DFT results

Lu₃PBi₂ (space group No. 164), -0.75% biaxial strain parallel to (0001) | PBEsol | density of states within about 0.2 eV of the Fermi energy 0.261 states/eV per atom | energy relative to the unstrained structure 0.953 meV atom⁻¹ | mean in-plane normal stress in the tension-positive convention -0.706 GPa
IrF₄ (space group No. 43), -1% biaxial strain parallel to (100) | r2SCAN | length of lattice vector a 9.340 Å | unit-cell parameter b 9.636 Å | unit-cell edge length c 5.609 Å | D_calc 7.058 g cm⁻³ | average nearest-neighbor distance 1.926 Å | d_min(Ir–first shell) 1.873 Å [expt.: IrF4 (Fdd2): a = 9.64 Å (296 K, X-ray powder diffraction, on the paper's own axes)]
Ga₂In₂AsSb₃ (space group No. 166), constrained to the In₂Ga₂PSb₃ lattice | r2SCAN | average nearest-neighbor distance 2.809 Å | average nearest-neighbor distance at the 6-coordinate As site 2.802 Å
Zr₃HfSTe₇ (space group No. 156) | MVS | density of states within about 0.4 eV of the Fermi energy 0.183 states/eV per atom